Computed values

Q: What does v2-sregTM give for Pt7Ti [No. 139]?
A: The density of states within about 0.2 eV of the Fermi level is 0.916 states/eV per atom.

Q: What does rev-vdW-DF2 give for S2Se4Sn2V [No. 12]?
A: The density of states within about 0.2 eV of the Fermi level is 0.484 states/eV per atom, the spin polarisation near the Fermi level is 50.22 % and the largest spin moment on one atom is 0.812 μB.

Task: estimate the r2SCAN meta-GGA result for Au3Cu [Pm-3m].
Answer: mean Fermi velocity 8.969 10⁵ m/s

Task: estimate the MACE-MPA-0 (machine-learned potential) result for MnPd6V [No. 123].
Answer: shear modulus (Hill average) 74.47 GPa, Young's modulus (Hill average) 193.6 GPa, elastic constant C11 274.1 GPa, elastic constant C12 79.99 GPa, elastic constant C13 130.2 GPa and elastic constant C33 221.6 GPa

Task: estimate the PBEsol+DMFT result for FeRh2Ag [P4/mmm] (remark: not the ground state).
Answer: largest lasting moment of a d shell in the paramagnet 1.898 μB and largest instantaneous moment of a d shell 2.461 μB

Q: What does rigid-ion Morse (force field) give for O3Sc2 [No. 61] (under biaxial strain of +3.6% in the (100) plane)?
A: The volume is 12.1 Å³/atom.
Experimentally, unstrained O3Sc2 (Ia-3) has a volume of 11.96 Å³/atom (diffraction).

Task: estimate the r2SCAN+rVV10 result for C19Cr2Fe3O19Sb2 [P-1] (-2% uniaxial strain along [010]).
Answer: volume 15.1 Å³/atom
As measured, unstrained C19Cr2Fe3O19Sb2 (P-1) has a volume of 16.67 Å³/atom (293 K, diffraction).

Task: estimate the HSE06 hybrid DFT result for GeIr2Si3Ti4 [No. 74] (remark: doubtful: it includes the strain energy of another functional's geometry).
Answer: formation energy -0.96 eV/atom

Task: estimate the AM05 result for Co3Pt2Fe3 [R-3m] (remark: doubtful: it includes the strain energy of another functional's geometry).
Answer: formation energy 0.06 eV/atom

Task: estimate the r2SCAN meta-GGA result for ZnZr4In5 [P4/mmm].
Answer: density of states within about 0.2 eV of the Fermi level 0.547 states/eV per atom

Task: estimate the MS-B86bl result for Co15FeNi4 [No. 123].
Answer: density of states within about 0.4 eV of the Fermi level 0.870 states/eV per atom, spin polarisation near the Fermi level -65.59 % and largest spin moment on one atom 2.794 μB

Q: What does OFR2 give for Al4C6Ti3 [No. 166] (using the Al4Zr3C6 cell parameters)?
A: The density of states within about 0.4 eV of the Fermi level is 0.185 states/eV per atom.

Q: What does PBEsol+U give for Al4Nb2Sc [No. 139] (using the LuNb2Al4 cell parameters)?
A: The density of states within about 0.2 eV of the Fermi level is 0.489 states/eV per atom.

Q: What does rVV10 give for C8H6Te2 [No. 14]?
A: The formation energy is 0.15 eV/atom.

Q: What does SevenNet-0 (machine-learned potential) give for CeF8K2Lu [No. 123]?
A: The volume is 16.0 Å³/atom.

Q: What does DFT (PBEsol) give for beta-PbO2 [P42/mnm] (+3% biaxial strain in the (001) plane, other dimensions held)?
A: The energy relative to the unstrained cell is 16.78 meV/atom and the mean in-plane stress, positive in tension is 6.174 GPa.